Simulation summary

| Crystal | Space group | Case | Theory | Remark | Result | observed |
|---|---|---|---|---|---|---|
| Ta₂WIr | P4/mmm | - | DFT-PBE | doubtful | mean Fermi velocity 4.320 10⁵ m/s | - |
| YGa₂ | P6/mmm | -2.25% biaxial strain in the (11-20) plane | DFT-PBEsol | - | calculated band gap 0.00 eV | unstrained YGa2 (C32, P6/mmm): band gap = 0 eV (a metal, no gap) |
| wurtzite CdS | - | +1.5% biaxial strain in the (0001) plane, other dimensions held | PBE0@PBE | - | calculated smallest direct gap 2.758 eV | unstrained CdS (P63mc): band gap = 2.4 eV (295 K) |
| Li₂CN₂ | I4/mmm | - | DFT (LDA) | - | volume 11.2 Å³/atom | volume = 11.78 Å³/atom (diffraction) |
| Ga₂PAs | P3m1 | - | DFT-PBEsol | - | volume 21.3 Å³/atom | - |
| rock-salt BaSe | - | +0.5% biaxial strain in the (001) plane | DFT-PBEsol | - | volume 35.6 Å³/atom | unstrained BaSe (Fm-3m): volume = 35.94 Å³/atom (diffraction) |
| diamond-cubic Ge | - | - | DFT-PBE | - | volume 23.8 Å³/atom | volume = 22.63 Å³/atom (298 K, diffraction) |
| K₄H₃Br | Pm-3m | - | DFT-PBEsol | - | formation energy -0.56 eV/atom | - |
| CaTa2O6 | P-31m | - | DFT (r2SCAN) | - | calculated smallest direct gap 4.719 eV | - |
| K2NiF4-type K₂ZnF₄ | - | - | DFT (r2SCAN) | - | volume 15.3 Å³/atom | volume = 15.42 Å³/atom (diffraction) |
| L12 Au₃Ag | Pm-3m | - | DFT-PBEsol | doubtful | density of states within about 0.2 eV of the Fermi level 0.332 states/eV per atom | - |
| tetra-auricupride (AuCu) | - | - | DFT (r2SCAN) | - | density of states within about 0.2 eV of the Fermi level 0.291 states/eV per atom; mean Fermi velocity 11.76 10⁵ m/s; Drude plasma energy (mean over directions) 8.757 eV; Drude plasma energy (in the basal plane) 8.828 eV; Drude plasma energy (along c) 8.615 eV; resistivity times mean free path, ρλ (mean over directions) 7.902 10⁻¹⁶ Ω m² | - |